Calculated properties

At the HSE06 level, LuBiC3N6 (space group R3) (+1% biaxial strain in the (0001) plane) (remark: doubtful) shows a hole effective mass m_h* harmonically averaged over directions of 2.461 m_e.
At the r²SCAN+rVV10 level, C2N4O4S3 (space group C2/c) ((001) plane strained biaxially by -1%) shows a hole effective mass m_h* harmonically averaged over directions of 2.865 m_e, a strain-induced change in total energy of 0.283 meV atom⁻¹ and a half-trace of the in-plane stress tensor (compression negative) of -0.332 GPa.
At the r²SCAN level, Zn4AtI7 (space group Cm) (remark: doubtful) shows a hole effective mass m_h* harmonically averaged over directions of 0.716 m_e.
According to r²SCAN, CaTiF6 (calcium hexafluorotitanate) (space group Fm-3m) ((001) plane strained biaxially by +2%) (remark: doubtful) has a hole effective mass m_h* harmonically averaged over directions of 5.189 m_e.
According to PBEsol, Sc6AsN5 (space group P31m) (remark: doubtful) has a hole effective mass m_h* harmonically averaged over directions of 0.766 m_e.
At the r²SCAN+rVV10 level, 2H-tungsten diselenide (space group P6_3/mmc) (under +3.38% shear between [1-100] and [11-20]) shows a hole effective mass m_h* harmonically averaged over directions of 0.827 m_e, a 50th-percentile optical transition energy of 4.347 eV, a strain-induced change in total energy of 5.882 meV atom⁻¹ and a shear stress of 2.683 GPa. When WSe2 (2H (Bernal-stacked) bilayer, P63/mmc) is measured, the hole mass is 0.38 m_e (few layers, 2 layers, scanning SET compressibility).
At the GAM level, chalcopyrite ZnGeP2 (space group I-42d) (-1.5% biaxial strain in the (110) plane) shows a hole effective mass m_h* harmonically averaged over directions of 0.267 m_e, a strain-induced change in total energy of 5.330 meV atom⁻¹ and a half-trace of the in-plane stress tensor (compression negative) of -2.706 GPa. Experimentally, unstrained ZnGeP2 (I-42d) has a hole mass of 0.5 m_e (260 to 430 K, transport).
According to r²SCAN+D3(BJ), Li2MgHgF6 (space group P4/mmm) (remark: doubtful) has a hole effective mass m_h* harmonically averaged over directions of 0.693 m_e.
At the rVV10 level, C18H4F4N4Te4 (space group P-1) shows a hole effective mass m_h* harmonically averaged over directions of 1.926 m_e, a Hill-averaged shear modulus G_H of 6.36 GPa, an E_VRH of 16.76 GPa and a Hill-averaged Poisson ratio of 0.318.
According to PBEsol, CsRb3Pd2H8 (space group P-4) (at 1 GPa) (remark: doubtful) has a hole effective mass m_h* harmonically averaged over directions of 8.493 m_e.
At the HSE06 level, scheelite-type strontium molybdate (at 8 GPa) (remark: doubtful) shows a hole effective mass m_h* harmonically averaged over directions of 2.239 m_e.
At the PBEsol level, Zn2InPN4 (space group I-4) (remark: doubtful) shows a hole effective mass m_h* harmonically averaged over directions of 0.966 m_e.